Measurements on ZnBaO2 (P3121) find a volume of 16.84 Å³/atom (diffraction). ZnBaO₂ (space group P3₁21, no. 152) was studied in PBEsol, where its volume equals 16 Å³/atom.
Within HSE03+SOC, a freestanding sheet of TaTe₂ (space group R3m, no. 160) (1 ML) is found to have a work function of 5.0 eV.
Ta₃HfC₂As₂ (space group P3m1, no. 156) was studied in PBEsol, where its lowest optical phonon at the zone centre (negative if imaginary) equals 85.55 cm⁻¹.
AlAg₂BO₄ (space group I-4, no. 82) was studied in PBEsol, where its bulk modulus equals 159 GPa.
SnSi₂Ge₆C (space group Cm, no. 8) was studied in MACE-MPA-0 (machine-learned potential), where its formation energy equals 0.2 eV/atom.
Within r2SCAN, the (101) surface of Zr4CoGa (space group P4/mcc) (8.3 Å film) is found to have a work function of 3.6 eV.
The (100) face of In₂Nb₅ (space group C2/m, no. 12) (t_film = 14.9 Å) was studied in LDA, where its density of states within about 0.2 eV of the Fermi level equals 0.836 states/eV per atom.
Within r2SCAN, TiZr₂HfN₄ (space group C2/m, no. 12) is found to have a shortest distance between two atoms of 2.199 Å.